Task: estimate the DFT (r2SCAN) result for Ni₃Pd₁₃Te₂ (P321) (remark: the magnetic order is undecided).
Answer: maximum local magnetic moment 1.14 Bohr magnetons, net magnetization 0.18 T, unsigned degree of spin polarisation at EF 26 % and lowest energy among non-FM spin configurations, referenced to FM 0.0 meV per magnetic atom

Q: What does DFT-PBEsol give for SrNiN (Pnma)?
A: The maximum local magnetic moment is 0.25 Bohr magnetons, the net magnetization is 0.00 T, the unsigned degree of spin polarisation at EF is 0.00 % and the lowest energy among non-FM spin configurations, referenced to FM is -5 meV per magnetic atom.

Task: estimate the DFT (r2SCAN) result for NaLi3Mo2Tc2O12 (Pn-3).
Answer: maximum local magnetic moment 1.39 Bohr magnetons, net magnetization 0.00 T and lowest energy among non-FM spin configurations, referenced to FM -173 meV per magnetic atom

Q: What does DFT (r2SCAN) give for Au4MoO4 (P21/c) (remark: the magnetic order is undecided)?
A: The maximum local magnetic moment is 0.07 Bohr magnetons, the net magnetization is 0.01 T, the unsigned degree of spin polarisation at EF is 26 % and the lowest energy among non-FM spin configurations, referenced to FM is 1 meV per magnetic atom.

Task: estimate the r2SCAN+U result for MnFeSbO₆ (P2₁/c).
Answer: maximum local magnetic moment 3.96 Bohr magnetons, net magnetization 0.00 T and lowest energy among non-FM spin configurations, referenced to FM -27 meV per magnetic atom

Q: What does r2SCAN+U give for BaSrTiF6 (C2/m)?
A: The maximum local magnetic moment is 0.91 Bohr magnetons, the net magnetization is 0.00 T and the lowest energy among non-FM spin configurations, referenced to FM is -118 meV per magnetic atom.

Task: estimate the DFT (r2SCAN) result for Ba3Sn3N4 (I4mm).
Answer: maximum local magnetic moment 0.16 Bohr magnetons, net magnetization 0.00 T, unsigned degree of spin polarisation at EF 0.00 % and lowest energy among non-FM spin configurations, referenced to FM -7 meV per magnetic atom

Task: estimate the r2SCAN+rVV10 result for TiRuTeO7 (P21).
Answer: maximum local magnetic moment 0.87 Bohr magnetons and net magnetization 0.00 T

Q: What does r2SCAN+rVV10 give for Cr₂SiOSe₄ (R3m) (remark: the magnetic order is undecided)?
A: The maximum local magnetic moment is 2.98 Bohr magnetons, the net magnetization is 0.41 T, the unsigned degree of spin polarisation at EF is 62 % and the lowest energy among non-FM spin configurations, referenced to FM is 0.0 meV per magnetic atom.

Task: estimate the DFT (r2SCAN) result for Al₂Hf₃N₅ (P3m1).
Answer: maximum local magnetic moment 0.05 Bohr magnetons, net magnetization 0.00 T and unsigned degree of spin polarisation at EF 0.00 %

Task: estimate the r2SCAN+U result for Zn₄TiO₅ (Pm).
Answer: maximum local magnetic moment 0.13 Bohr magnetons, net magnetization 0.00 T, unsigned degree of spin polarisation at EF 45 % and lowest energy among non-FM spin configurations, referenced to FM 9 meV per magnetic atom

Task: estimate the DFT (r2SCAN) result for Mn₃Co (P4/mmm).
Answer: maximum local magnetic moment 3.57 Bohr magnetons, net magnetization 1.06 T, unsigned degree of spin polarisation at EF 6 % and lowest energy among non-FM spin configurations, referenced to FM -226 meV per magnetic atom

Q: What does DFT (r2SCAN) give for Co₂CuGe₃ (Cmmm)?
A: The maximum local magnetic moment is 0.52 Bohr magnetons, the net magnetization is 0.00 T, the unsigned degree of spin polarisation at EF is 0.00 % and the lowest energy among non-FM spin configurations, referenced to FM is -10 meV per magnetic atom.

Q: What does DFT (r2SCAN) give for CrAg (P4/nmm)?
A: The maximum local magnetic moment is 3.23 Bohr magnetons, the net magnetization is 0.00 T, the unsigned degree of spin polarisation at EF is 0.00 % and the lowest energy among non-FM spin configurations, referenced to FM is -619 meV per magnetic atom.

Q: What does DFT (r2SCAN) give for Cs₂CuO₃ (Cmcm)?
A: The maximum local magnetic moment is 0.63 Bohr magnetons, the net magnetization is 0.00 T and the lowest energy among non-FM spin configurations, referenced to FM is -42 meV per magnetic atom.

Task: estimate the r2SCAN+rVV10 result for MnSc₂O₄(OH) (P1) (remark: the magnetic order is undecided).
Answer: maximum local magnetic moment 3.04 Bohr magnetons and net magnetization 0.00 T

Task: estimate the r2SCAN+rVV10 result for CuWF₈ (P-1).
Answer: maximum local magnetic moment 0.74 Bohr magnetons, net magnetization 0.00 T and lowest energy among non-FM spin configurations, referenced to FM -37 meV per magnetic atom

Task: estimate the DFT (r2SCAN) result for MnCuAs (P4/nmm).
Answer: maximum local magnetic moment 3.90 Bohr magnetons, net magnetization 0.00 T and lowest energy among non-FM spin configurations, referenced to FM -350 meV per magnetic atom
As measured, MnCuAs (tetragonal Cu2Sb type, P4/nmm) has an ordered moment of 3.6 μB (film, for Mn, 300 K, neutron diffraction).

Task: estimate the DFT (r2SCAN) result for BaMnSe₂ (Pnma).
Answer: maximum local magnetic moment 4.17 Bohr magnetons, net magnetization 0.00 T and lowest energy among non-FM spin configurations, referenced to FM -102.1 meV per magnetic atom

Task: estimate the r2SCAN+U result for CuMg₂NiO₄ (Imma).
Answer: maximum local magnetic moment 1.69 Bohr magnetons, net magnetization 0.47 T and lowest energy among non-FM spin configurations, referenced to FM 2 meV per magnetic atom

Task: estimate the DFT (r2SCAN) result for ScTiCoPd₅ (P4/mmm).
Answer: maximum local magnetic moment 1.81 Bohr magnetons, net magnetization 0.13 T, unsigned degree of spin polarisation at EF 70 % and lowest energy among non-FM spin configurations, referenced to FM 21 meV per magnetic atom

Q: What does r2SCAN+rVV10 give for CuNi4Se5 (Pmmn)?
A: The maximum local magnetic moment is 1.04 Bohr magnetons, the net magnetization is 0.00 T and the unsigned degree of spin polarisation at EF is 0.00 %.

Q: What does r2SCAN+rVV10 give for LaHf₃As₄ (P6₃/mmc) (remark: the magnetic order is undecided)?
A: The maximum local magnetic moment is 0.15 Bohr magnetons, the net magnetization is 0.03 T, the unsigned degree of spin polarisation at EF is 13 % and the lowest energy among non-FM spin configurations, referenced to FM is 2 meV per magnetic atom.

Task: estimate the DFT (r2SCAN) result for Zr₆MnRu₃Ga₂O₂ (Imm2).
Answer: maximum local magnetic moment 3.36 Bohr magnetons, net magnetization 0.00 T, unsigned degree of spin polarisation at EF 0.00 % and lowest energy among non-FM spin configurations, referenced to FM -27 meV per magnetic atom